When BaSr2Au8Sn3 in C2/m, #12 is calculated with DFT-r2SCAN, the E_form is -0.59 eV per atom.
When Cu2Cd2In in P-3m1, #164 is calculated with DFT-r2SCAN, the E_form is -0.01 eV per atom.
We ran rev-vdW-DF2 on ordered Sn0.5Ge0.5O2 in Cmmm, #65 and found that its E_form is -1.73 eV per atom.
Experimentally, PtGe (Pnma) has a formation enthalpy of -90.79 kJ/mol (direct synthesis calorimetry). We ran DFT-PBEsol on orthorhombic platinum monogermanide and found that its E_form is -0.51 eV per atom.
We ran DFT-r2SCAN on NdTa2N4 in Cmcm, #63 and found that its E_form is -1.48 eV per atom.
We ran B3LYP on Ca3CuZr4(AsO4)8 in Fmm2 and found that its E_form is -2.17 eV per atom.
We ran r2SCAN+rVV10 on Cu3InBi2 in Cmcm, #63 and found that its E_form is 0.09 eV per atom.
When Zn2Ge3O8 in P4_332, #212 is calculated with DFT-HSE06, the E_form is -1.68 eV per atom.
When Hf3Co8Cu in R3m, #160 is calculated with DFT-r2SCAN, the E_form is -0.20 eV per atom.
We ran DFT-r2SCAN on In6Al7 in R-3m, #166 and found that its E_form is 0.14 eV per atom.
We ran DFT-r2SCAN on CaTe3 in P-421m and found that its E_form is -0.77 eV per atom.
We ran HSEsol on Mg8HgBe7Te16 in I-4, #82 and found that its E_form is -0.70 eV per atom.